First-principles data

compound  space group  system  functional  computed band gap [eV]  lab value
B3P2Sb  No. 156  -  HSEsol  0.50  -
Cs2KRbAu4Se4  No. 44  -  HISS  2.86  -
La5NaS8  No. 82  -  B1WC  2.90  -
W2ZnO4  No. 227  -  AM05  0.00  -
CdZn2S3  No. 119  (001) biaxial strain, ε = -1.5%  HSE06  2.77  -
Pt3Pd  No. 65  -  HISS+SOC  0.00  -
Be2HgZn3O6  No. 156  -  PBEsol  0.00  -
In2Ga3P2As3  No. 44  -  r2SCAN  0.75  -
Ru2O2IBr3  No. 1  -  LDA  0.00  -
SrMg2P2  No. 139  -  PBEsol+SOC  0.59  -
Rb2LiScCl6  No. 225  -  HSE06  5.41  -
NaBiF6  No. 148  -  PBEsol  3.07  -
ordered In0.5Al0.5P  No. 12  -  MS-B86bl  0.00  In0.5Al0.5P (zincblende random alloy, F-43m): smallest direct gap 2.6 eV (film, low-temperature optical absorption)
MnPtNi4  No. 10  -  PBEsol  0.00  -
PdNi3Si4  No. 38  (100) biaxial strain, ε = -1%  vdW-DF-cx  0.00  -
Ba4Se2BrCl3  No. 8  -  HSE06  4.22  -
delafossite CuAlO2  No. 166  -  PBEsol+DMFT  4.04  -
In2GeS  No. 122  -  r2SCAN  0.34  -
TeBiI  P3m1  -  HSE06+D3(BJ)  1.71  band gap 0.36 eV (trigonal polar layered, optical spectroscopy)
TaP  I41md  -2.4% uniaxial strain along [110], other dimensions held  WC  0.00  unstrained TaP (I41md): band gap 0 eV (metallic, no gap)
CsSrH2F  No. 123  (001) biaxial strain, ε = +2%  OFR2  2.94  -
Au3ZnGa2  No. 123  lattice fixed to that of Ir3ZnGa2  r2SCAN+SOC  0.00  -
OsHBr6  No. 12  at a pressure of 8 GPa  mBEEF  0.15  -
MnPtNi2N  No. 123  -  PBEsol  0.00  -